Computed values

compound	space group	system	method	result	observed
Ba2SeO	#123	-	DFT-PBEsol	mass density 5.247 g cm⁻³; average nearest-neighbor distance ⟨dNN⟩ 3.079 Å; mean nearest-neighbour (NN) distance of oxygen for a coordination number of 6 3.081 Å; mean nearest-neighbour (NN) distance of selenium for a coordination number of 6 3.081 Å	-
W7Ta	Pm-3	-	DFT-PBEsol	mass density 18.83 g cm⁻³; average nearest-neighbor distance ⟨dNN⟩ 2.599 Å; length of lattice vector a 5.058 Å; mean bond length between the Ta site and its 12 nearest neighbours 2.829 Å	-
half-Heusler titanium cobalt antimonide	-	+2.4% biaxial strain in the (001) plane	DFT-PBEsol	mass density 7.460 g cm⁻³; average nearest-neighbor distance ⟨dNN⟩ 2.548 Å; shortest center-to-vertex distance in the Sb coordination polyhedron 2.548 Å; maximum first-shell bond length around antimony 2.548 Å; strain component in the direction normal to (001) -1.428 %	-
ordered Mo0.5W0.5C	#166	-	DFT-r2SCAN	mass density 12.10 g cm⁻³; average nearest-neighbor distance ⟨dNN⟩ 2.179 Å; length of lattice vector a 3.092 Å; lattice parameter c 15.11 Å; mean bond length between the W site and its 6 nearest neighbours 2.173 Å	-
In2AlAs2Sb	#119	-	DFT-r2SCAN	mass density 5.137 g cm⁻³; average nearest-neighbor distance ⟨dNN⟩ 2.604 Å; length of lattice vector a 4.318 Å; lattice parameter c 18.31 Å; mean bond length between the Al site and its 4 nearest neighbours 2.512 Å	-
TiGa2	#139	-	DFT-r2SCAN	mass density 6.489 g cm⁻³; average nearest-neighbor distance ⟨dNN⟩ 2.758 Å; length of lattice vector a 2.991 Å; lattice parameter c 10.72 Å; mean bond length between the Ga site and its 12 nearest neighbours 2.846 Å	-
CaF2	Fm-3m	-2% biaxial strain in the (001) plane	DFT-PBEsol	mass density 3.341 g cm⁻³; average nearest-neighbor distance ⟨dNN⟩ 2.328 Å; shortest center-to-vertex distance in the F coordination polyhedron 2.328 Å; maximum first-shell bond length around fluorine 2.328 Å; strain component in the direction normal to (001) 1.196 %	unstrained CaF2 (Fm-3m): density 3.18 g/cm³ (natural)
fcc elemental silver	-	-	DFT-PBEsol	mass density 10.75 g cm⁻³; average nearest-neighbor distance ⟨dNN⟩ 2.867 Å; length of lattice vector a 4.054 Å; mean bond length between the Ag site and its 12 nearest neighbours 2.867 Å	density 10490 kg/m³, or 10.49 g/cm³ (>99% pure), a = 4.08 Å (cubic, 300 K)
YCo2Ge2	#139	-	DFT-PBEsol	mass density 7.664 g cm⁻³; average nearest-neighbor distance ⟨dNN⟩ 2.451 Å; length of lattice vector a 3.903 Å; lattice parameter c 10.01 Å; mean bond length between the Ge site and its 4 nearest neighbours 2.304 Å	a = 3.97, c = 10.06 Å (ThCr2Si2-type tetragonal, 300 K, powder x-ray diffraction)
B2 YZn	Pm-3m	-1.5% uniaxial strain along [001]	DFT-PBEsol	mass density 5.891 g cm⁻³; average nearest-neighbor distance ⟨dNN⟩ 3.046 Å; shortest center-to-vertex distance in the Y coordination polyhedron 3.046 Å; maximum first-shell bond length around yttrium 3.046 Å; mean strain normal to the load axis 0.554 %	-
TiPdSi	#216	-	DFT-PBEsol	mass density 6.175 g cm⁻³; average nearest-neighbor distance ⟨dNN⟩ 2.516 Å; length of lattice vector a 5.810 Å; mean bond length between the Ti site and its 4 nearest neighbours 2.516 Å	-
Mg8Pb3Ge	#221	-	DFT-PBEsol	mass density 4.884 g cm⁻³; average nearest-neighbor distance ⟨dNN⟩ 2.857 Å; length of lattice vector a 6.710 Å; mean nearest-neighbour (NN) distance of lead for a coordination number of 8 2.931 Å; mean nearest-neighbour (NN) distance of germanium for a coordination number of 8 2.832 Å	-
AgCuSn2	#156	-	DFT-r2SCAN	mass density 8.158 g cm⁻³; average nearest-neighbor distance ⟨dNN⟩ 2.749 Å; length of lattice vector a 3.263 Å; lattice parameter c 9.027 Å; mean bond length between the Sn site and its 12 nearest neighbours 3.207 Å	-
ordered TlBiTe0.5Se1.5	#8	-	DFT-PBEsol	mass density 8.250 g cm⁻³; average nearest-neighbor distance ⟨dNN⟩ 3.019 Å; length of lattice vector a 15.17 Å; unit-cell edge length b 4.305 Å; lattice parameter c 7.442 Å; lattice angle β of the conventional cell 99.24 deg	-
Be2Ge	#225	-	DFT-PBEsol	mass density 3.979 g cm⁻³; average nearest-neighbor distance ⟨dNN⟩ 2.307 Å; length of lattice vector a 5.329 Å; mean bond length between the Ge site and its 8 nearest neighbours 2.307 Å	-
Ca4Se3O	#221	-	DFT-PBEsol	mass density 3.735 g cm⁻³; average nearest-neighbor distance ⟨dNN⟩ 2.842 Å; length of lattice vector a 5.685 Å; mean nearest-neighbour (NN) distance of oxygen for a coordination number of 6 2.842 Å; mean nearest-neighbour (NN) distance of selenium for a coordination number of 6 2.842 Å	-